## MnP-type palladium monosilicide, (100) facet, film thickness 5.5 Å
r2SCAN meta-GGA results
specific surface energy: 1.63 J/m^2

## MgAl5 (P2/m)
MACE-MPA-0 (machine-learned potential) results
V/N: 17.3 Å³/atom

## dinickel boride (I4/mcm), (101) facet, film thickness 6.5 Å
GGA-PBE results
average distance from each atom to its closest neighbor: 2.023 angstrom
distance between the top and bottom atomic planes of the slab: 5.247 angstrom
shortest interatomic distance d_min: 1.954 angstrom

## PtCu5 (C2/m), (100) facet, film thickness 20.9 Å
AM05 results
workfunction: 4.38 eV

## collapsed tetragonal CaFe2As2 (I4/mmm), (100) surface, 7.9 Å film
DFT-LDA results
remark: doubtful
D(E) averaged from about 0.2 eV below to about 0.2 eV above E_F: 1.095 states/eV per atom

## ordered Ta0.6Nb0.4C (C2/m)
SevenNet-l3i5 (machine-learned potential) results
isotropic shear modulus μ (Hill approximation): 161.4 GPa
isotropic Young's modulus in the Voigt–Reuss–Hill (VRH) scheme: 413.4 GPa
Voigt-Reuss-Hill Poisson ratio ν_VRH: 0.281

## tantalum monoarsenide (I41md), (100) facet, film thickness 3.4 Å
PET-OMat-S+D3(BJ) (machine-learned potential) results
specific surface energy: 2.28 J/m^2

## ordered Si0.5Ge0.5 (Cm), neutral Si vacancy (site 6 of 6), Ge-rich case, periodic cell with 36 atoms
GGA-PBE results
E_form: 3.28 eV

## tin(II) fluoride (P41212), (001) facet, film thickness 8.5 Å
SevenNet-0 (machine-learned potential) results
specific surface energy: 0.03 J/m^2

## 2H-tin(IV) sulfide
B3LYP results
calculated VBM–CBM gap: 2.43 eV
experiment: band gap 2.2 eV (CdI2 type, berndtite)

## CSi3 (R3m), (11-20) surface, 6.7 Å film
GGA-PBE results
workfunction: 4.67 eV

## fluorite-type Al2Cu, (110) facet, film thickness 6.1 Å
GGA-PBEsol results
D(E) averaged from about 0.2 eV below to about 0.2 eV above E_F: 0.437 states/eV per atom

## ordered Ta0.5Nb0.5N (Pmc21)
PET-OMat-S (machine-learned potential) results
bulk modulus: 214 GPa

## Ti4CS (F222)
SCAN results
D(E) averaged from about 0.4 eV below to about 0.4 eV above E_F: 0.634 states/eV per atom

## CaMnSi (P4/nmm), (100) surface, 5.8 Å film
GGA-PBEsol results
total magnetic moment per atom: 0.64 μB per atom

## MnFe3 (Pm-3m)
WC results
remark: doubtful: it includes the strain energy of another functional's geometry
mixing energy relative to Fe and Mn in the Fm-3m structure: -22.04 meV/atom

## NaLi3F4 (Pm-3m)
r²SCAN+D4 results
mean high-frequency relative permittivity: 1.933
static refractive index n(0) averaged over directions: 1.390
birefringence n_∥ − n_⊥ relative to the optic axis: 0.000

## tantalum(V) oxide (Cm), neutral O vacancy (site 11 of 11), 42-atom supercell
r2SCAN meta-GGA results
mean radial displacement of the defect's first coordination shell (positive outward): -0.054 angstrom
maximum host-atom displacement Δr_max: 0.198 angstrom

## FeNiB2 (Pmn21), (010) facet, film thickness 5.2 Å
GGA-PBE results
workfunction: 4.50 eV

## NbSi2 (P3112), Mo substituting for Nb, 1 in 9
GGA-PBEsol results
substitutional energy: 0.34 eV

## α-cristobalite-like CO2 (P41212), (100) surface, 6.0 Å film
PBE0@PBE results
calculated direct gap E_g,dir: 7.663 eV

## Hf2ZrS3Se3 (P3m1), Sb substituting for S (site 3 of 3), 1 in 12
PBE+D3(BJ) results
substitutional energy: 3.16 eV

## ZrNb3 (Cmmm), (100) facet, film thickness 11.5 Å
ADP (force field) results
specific surface energy: 1.43 J/m^2

## LiC (Immm), P substitutional on C, site fraction 1/16
revPBE results
calculated maximum gap around the Fermi energy: 2.394 eV
calculated electronic gap between occupied and empty levels: 0.000 eV

## CaMnBi2 (P4/nmm)
DFT-LDA results
remark: not the ground state
D(E) averaged from about 0.2 eV below to about 0.2 eV above E_F: 0.686 states/eV per atom
spin polarization around the Fermi energy: -23.05 %
largest local spin magnetic moment μ_spin: 4.208 μB
experiment: ordered moment 3.68 μB (single crystal, for Mn, 50 K, single-crystal neutron diffraction)

## CSi4 (C2/m), (110) surface, 4.8 Å film
GGA-PBE results
average distance from each atom to its closest neighbor: 2.041 angstrom
distance between the top and bottom atomic planes of the slab: 3.665 angstrom
shortest interatomic distance d_min: 1.328 angstrom

## Cd2Zn4Se3Te3 (P3m1), neutral Zn vacancy (site 2 of 4), 36-atom cell, chemical potentials of the pure elements
GGA-PBEsol results
E_form: 2.30 eV

## lithium orthoantimonate (I4/mmm), (100) facet, film thickness 8.3 Å
DFT-LDA results
remark: doubtful: it includes the strain energy of another functional's geometry
specific surface energy: 0.85 J/m^2

## Al2BAs3 (P3m1), neutral Al vacancy (site 2 of 2), 24-atom cell, from the pure elements
MACE-MPA-0+D3(BJ) (machine-learned potential) results
E_form: 2.25 eV

## PtCoGeSi (P4mm), (110) facet, film thickness 7.0 Å
vdW-DF-C09 results
D(E) averaged from about 0.2 eV below to about 0.2 eV above E_F: 0.650 states/eV per atom

## germanium(IV) sulfide (P42/nmc)
PBE+D3(BJ) results
unit cell dimension a: 3.486 angstrom
unit-cell edge length c: 10.84 angstrom
calculated density: 3.446 g cm⁻³
average distance from each atom to its closest neighbor: 2.250 angstrom
average layer-to-layer distance: 5.421 angstrom
experiment: a = 3.469, c = 10.975 Å (powder, Rietveld refinement); GeS2 (orthorhombic, Fdd2): density 2.94 g/cm³ (single crystal)

## CoPd2Ni (Pmm2), (110) facet, film thickness 10.6 Å
GGA-PBEsol results
average distance from each atom to its closest neighbor: 2.474 angstrom
distance between the top and bottom atomic planes of the slab: 8.657 angstrom
shortest interatomic distance d_min: 2.422 angstrom